Simulation summary

HISS predicts that rhombohedral NbS$_{2}$ (space group R$\bar{3}$m, No. 166) has a theoretical bandgap of 0.00 eV. In experiments on NbS2 (P63/mmc), the band gap is 0 eV (a metal, no gap).

rMS-RPBEl predicts that cubic Ta (space group Im$\bar{3}$m, No. 229) has a theoretical bandgap of 0.00 eV. When it is measured, the band gap is 0 eV (a metal, no gap).

DFT-HSE06 predicts that rhombohedral Cu$_{2}$Cr$_{3}$SbSe$_{8}$ (space group R$\bar{3}$m, No. 166) (magnetic ordering: UUD) has a theoretical bandgap of 0.00 eV.

DFT (LDA) gives Ag2Li2TiS4 (space group Aem2) a theoretical bandgap of 1.44 eV.

GW (G0W0 from r²SCAN) predicts that triclinic C$_{12}$H$_{10}$Br$_{2}$ZnN$_{2}$O$_{4}$ (space group P$\bar{1}$, No. 2) (in the unit cell of C$_{12}$H$_{10}$Cl$_{2}$ZnN$_{2}$O$_{4}$) has a theoretical bandgap of 4.32 eV.

DFT-r2SCAN predicts that monoclinic In$_{2}$HfBr$_{2}$I$_{4}$ (space group C2/m, No. 12) (+1.5% (100) biaxial strain) has a theoretical bandgap of 2.31 eV.

HSE12s gives trigonal Nb$_{2}$WSi$_{3}$C$_{6}$ (space group P3m1, No. 156) a theoretical bandgap of 0.00 eV.

DFT-r2SCAN predicts that Cd5Zn2STe6 (space group Cm) has a theoretical bandgap of 1.16 eV.

rSCAN gives trigonal TaMoCo (space group P3m1, No. 156) a theoretical bandgap of 0.00 eV.

HSEsol+SOC predicts that orthorhombic NbIr$_{2}$Co (space group Ama2, No. 40) has a theoretical bandgap of 0.00 eV.

TASK gives triclinic ordered CoPTe$_{0.625}$Se$_{0.375}$ (space group P1, No. 1) (-3% (001) biaxial strain) a theoretical bandgap of 0.70 eV.

r²SCAN+D4 gives C12H8Br2AuN4 (space group P-1) (at p = 5 GPa) a theoretical bandgap of 0.00 eV.

DFT-r2SCAN predicts that Sn3Ge7Pb6 (space group R3m) has a theoretical bandgap of 0.00 eV.

r²SCAN-L predicts that cubic MnPtCoGe (space group F$\bar{4}$3m, No. 216) has a theoretical bandgap of 0.00 eV.

r²SCAN+D3(BJ) predicts that monoclinic C$_{5}$FeO$_{5}$ (space group C2/c, No. 15) (under 1 GPa pressure) has a theoretical bandgap of 3.80 eV.

DFT-HSE06 gives hexagonal TiCu$_{2}$Al (space group P6$_{3}$/mmc, No. 194) (-1.5% (0001) biaxial strain) a theoretical bandgap of 0.00 eV.

r²SCANh predicts that monoclinic NaMg$_{2}$InSe$_{4}$ (space group C2, No. 5) has a theoretical bandgap of 2.76 eV.

DFT-HSE06 predicts that tetragonal LaScAl$_{2}$O$_{6}$ (space group P4/mmm, No. 123) has a theoretical bandgap of 3.44 eV.

HSE06+D3 predicts that orthorhombic CH$_{3}$Cl$_{3}$Sn (space group Pnma, No. 62) (under 1 GPa pressure) has a theoretical bandgap of 5.22 eV.

DFT-HSE06 gives rhombohedral VRe (space group R$\bar{3}$m, No. 166) a theoretical bandgap of 0.00 eV.

LC-ωPBE predicts that tetragonal Li$_{2}$SrCrO$_{4}$ (space group I$\bar{4}$2m, No. 121) has a theoretical bandgap of 9.44 eV.

DFT (LDA) predicts that rhombohedral Ga$_{4}$AlInN$_{6}$ (space group R3, No. 146) has a theoretical bandgap of 1.83 eV.

AM05 predicts that wurtzite CdO (-2% [11$\bar{2}$0] uniaxial strain) has a theoretical bandgap of 0.00 eV. As measured, unstrained CdO (rock-salt, Fm-3m) has a band gap of 0.8 eV (298 K, indirect).

DFT-PBEsol predicts that rhombohedral CaTl$_{2}$MoWO$_{8}$ (space group R3m, No. 160) has a theoretical bandgap of 3.31 eV.